Simulation summary

hexagonal niobium diselenide in P63/mmc, hexagonal
functional: r2SCAN
density of states within about 0.2 eV of the Fermi level: 0.643 states/eV per atom
Drude plasma energy (mean over directions): 3.716 eV
Drude plasma energy (in the basal plane): 4.414 eV
Drude plasma energy (along c): 1.564 eV
resistivity times mean free path, ρλ (mean over directions): 16.92 10⁻¹⁶ Ω m²
resistivity times mean free path, ρλ (in the basal plane): 12.59 10⁻¹⁶ Ω m²
measured: plasma energy = 2.71 eV (in the basal plane, conductivity sum rule to 8), plasma energy = 1.21 eV (along c, from the integrated optical conductivity, on a single crystal)

wolframite-type scandium tantalate
functional: PBEsol
static dielectric constant: 24

tetragonal ordered Sn0.25Ge0.5Si0.25Se2 in P-4, tetragonal
functional: PBEsol
lattice constant a: 5.821 Å
lattice constant c: 9.733 Å
density: 4.651 g/cm³
mean distance to the nearest neighbour: 2.349 Å

cubic barium aluminum niobate in Fm-3m, cubic, under uniaxial strain of +1% in the [111] direction
functional: PBEsol
static dielectric constant: 27